Task: estimate the AM05 result for a nanosheet of C (remark: doubtful).
Answer: work function φ 4.45 eV

Q: What does PBE give for NaCrSe2 (C2/m) (at 3 GPa) (remark: not the ground state)?
A: The atomic volume is 19.9 Å^3/atom.
Experimentally, NaCrSe2 (R-3m) at ambient pressure has a volume of 20.34 Å³/atom (4 K, diffraction).

Q: What does PBE give for Pb2FeTaO6 (No. 123) (+2% (100) biaxial strain)?
A: The N(E) within ~0.2 eV of E_F is 0.257 states/eV per atom, the spin polarisation near the Fermi level is -56.34 %, the maximum local spin moment is 3.580 μB, the strain energy E_s is 8.068 meV atom⁻¹ and the average in-plane normal stress (+ tensile, − compressive) is 5.053 GPa.
In experiments on unstrained Pb2FeTaO6 (alloy, R3m), the ordered moment is 3.08 μB (for Fe, 10 K, neutron powder diffraction).

Task: estimate the PBEsol result for AgInCuSn (No. 31) (+2.4% shear, axes [100] and [010]).
Answer: N(E) within ~0.2 eV of E_F 0.358 states/eV per atom, strain energy E_s 1.165 meV atom⁻¹ and shearing stress (τ) 0.720 GPa

Task: estimate the PBE result for cubic VC.
Answer: atomic volume 9.0 Å^3/atom
When VC (Fm-3m) is measured, the volume is 9.14 Å³/atom (diffraction).

Q: What does PBE give for Ba3HfF10 (No. 47) (cell parameters taken from Pb3HfF10) (remark: doubtful)?
A: The m_h* (harmonic average over directions) is 2.027 m_0.

Q: What does GFN1-xTB (tight binding) give for Ga3AlAs4 (No. 8) (+0.5% (001) biaxial strain)?
A: The lowest optical phonon frequency at Γ (imaginary shown as negative) is 45.81 cm-1.

Task: estimate the LDA result for HfTi3O8 (No. 21) (uniaxial ε_[100] = +2.25%, ε_⊥ = 0) (remark: doubtful).
Answer: m_h* (harmonic average over directions) 2.225 m_0

Q: What does r2SCAN give for InP (No. 187)?
A: The theoretical density is 5.604 g/cc, the avg. NN distance r_NN is 2.790 angstrom, the length of lattice vector a is 3.828 angstrom, the cell parameter along the c axis is 3.404 angstrom and the shortest interatomic distance involving In is 2.790 angstrom.
Measurements on InP (F-43m) find a density of 4.787 g/cm³ (300 K).

Task: estimate the PBEsol result for NaCl-type HoAs (+1.5% (110) biaxial strain) (remark: not the ground state; doubtful: the cells may be in different spin or electronic states, so their differences needn't come from the stated change).
Answer: strain along the (110) plane normal -0.478 %

Q: What does PBE give for BaCo2As2 (I4/mmm) (+4.5% biaxial strain in the (001) plane, other dimensions held)?
A: The N(E) within ~0.2 eV of E_F is 0.674 states/eV per atom, the spin polarisation near the Fermi level is 30.53 % and the maximum local spin moment is 0.547 μB.

Task: estimate the HSE06 result for rock-salt SnTe (Fm-3m).
Answer: computed direct gap E_g,dir 0.348 eV
Experiment gives it a band gap of 0.18 eV (NaCl type, at L).

Task: estimate the r²SCAN+rVV10 result for VSeTe (No. 187).
Answer: magnetization M 0.35 μ_B/atom

Q: What does PBEsol give for W3Sb7 (No. 229)?
A: The N(E) within ~0.4 eV of E_F is 0.804 states/eV per atom.

Q: What does PBE+D3(BJ) give for Al4PAs2Sb (No. 6) (uniaxially strained by +2.4% along [001]) (remark: doubtful)?
A: The m_h* (harmonic average over directions) is 0.382 m_0.

Q: What does LDA give for TiTaCo6 (No. 123) (+3.38% shear, axes [110] and [001])?
A: The N(E) within ~0.2 eV of E_F is 1.124 states/eV per atom, the strain energy E_s is 7.413 meV atom⁻¹ and the shearing stress (τ) is 6.353 GPa.

Task: estimate the r2SCAN result for TaNb3VN5 (No. 160).
Answer: length of lattice vector a 3.084 angstrom, cell parameter along the c axis 37.67 angstrom, theoretical density 9.323 g/cc, avg. NN distance r_NN 2.156 angstrom, minimum distance from N to its nearest neighbors 2.062 angstrom and maximum distance from N to its first-shell neighbors 2.238 angstrom

Task: estimate the TASK result for SrGa2As2 (P21/c) (-2% biaxial strain in the (001) plane).
Answer: effective mass of electrons 0.35 m_0

Task: estimate the GW (G0W0 from PBE) result for LaAlO3 (No. 74).
Answer: computed direct gap E_g,dir 5.370 eV
In the lab, LaAlO3 (R-3c) shows a band gap of 5.6 eV (single crystal, optical measurement).

Q: What does PBEsol give for a nanosheet of TiSe2?
A: The mean 2D Young's modulus is 70.19 N/m.

Task: estimate the AM05 result for Zr2TaMoSi4 (No. 25) (cell parameters taken from Ti2TaMoSi4).
Answer: computed band gap 0.00 eV

Task: estimate the PBEsol result for Ga3AlN4 (No. 8) (uniaxially strained by -1.2% along [001]).
Answer: length of lattice vector a 11.64 angstrom, cell length b 3.177 angstrom, cell parameter along the c axis 5.411 angstrom, theoretical density 5.479 g/cc, avg. NN distance r_NN 1.914 angstrom and minimum distance from N to its nearest neighbors 1.890 angstrom

Task: estimate the PBEsol result for TaNb3O8 (No. 12) (at a pressure of 15 GPa).
Answer: maximum distance from O to its first-shell neighbors 2.042 angstrom and volumetric change -6.925 %

Q: What does PBE give for bcc Fe (No. 229) (-1% (001) biaxial strain)?
A: The N(E) within ~0.2 eV of E_F is 0.966 states/eV per atom, the Fermi velocity averaged over the Fermi surface is 3.990 10⁵ m/s, the spin polarisation near the Fermi level is 45.84 %, the maximum local spin moment is 2.166 μB, the strain energy E_s is 1.954 meV atom⁻¹ and the average in-plane normal stress (+ tensile, − compressive) is -2.594 GPa.
Experiment gives unstrained Fe (bcc, Im-3m) an ordered moment of 2.22 μB (for Fe, polarised neutron diffraction).